- L12 MnPt3 (Pm-3m), (111) surface, 6.7 Å film: r2SCAN+rVV10 work function φ 5.26 eV
- W2Mo, (001) film, about 14 Å thick, with Nb for the outermost W: DFT (PBE) work function φ 3.90 eV
- Li$_3$Ga$_2$ (0001) surface (No. 166), 4.6 Å thin film: DFT (r2SCAN) (remark: doubtful) work function φ 2.66 eV
- NbC (110) surface (No. 216), 3.4 Å thin film: PW91 work function φ 4.27 eV; vs lab value: NbC (Fm-3m): work function 3.8 eV
- C (Fmmm), sheet, 3 layers: DFT (PBEsol) (remark: doubtful) work function φ 4.46 eV; vs lab value: C (graphene, P63/mmc): work function 4.34 eV (monolayer, film)
- HfTiSi$_2$ (010) surface (No. 26), 10.3 Å thin film: DFT-LDA work function φ 3.87 eV
- TiS$_2$ (No. 164), 2D sheet, 2 ML: DFT-LDA work function φ 6.07 eV
- B2 NiAl (110) surface, 8.1 Å thin film: DFT (PBE) work function φ 4.67 eV; vs lab value: work function 4.8 eV (single crystal, (110) face)